Calculated properties

* tantalum monocarbide (P6_3/mmc): r²SCAN+rVV10 mean atomic volume 11.6 Å³ per atom; vs measured: TaC (Fm-3m): volume = 11.04 Å³/atom (diffraction)
* CaBe(CO3)F2 (Pma2): DFT-r2SCAN mean atomic volume 12.7 Å³ per atom
* NaH3F4 (R-3): r²SCAN+rVV10 mean atomic volume 9.8 Å³ per atom
* Fr3Ni2Cl7 (Cmmm): r²SCAN+U mean atomic volume 31.2 Å³ per atom
* lithium fluoride (P-6m2): DFT-r2SCAN mean atomic volume 8.0 Å³ per atom; vs measured: LiF (Fm-3m): volume = 8.17 Å³/atom (diffraction)
* ScCo4Si2 (P4_2/mnm): DFT-r2SCAN mean atomic volume 12.6 Å³ per atom
* CsCd(NO2)3 (R3): DFT-HSE06 mean atomic volume 15.2 Å³ per atom; vs measured: volume = 14.77 Å³/atom (diffraction)
* BiSbS2F2 (Cmc2_1): DFT-r2SCAN mean atomic volume 21.7 Å³ per atom
* CaBeNF (I212121): r²SCANh mean atomic volume 11.6 Å³ per atom
* FeCoIr2 (P4/mmm): DFT-r2SCAN mean atomic volume 13.1 Å³ per atom
* RbBaAsO4 (C2/m): DFT-HSE06 mean atomic volume 17.5 Å³ per atom
* AgBa2O2Cl2 (I4/mmm): DFT-r2SCAN mean atomic volume 21.4 Å³ per atom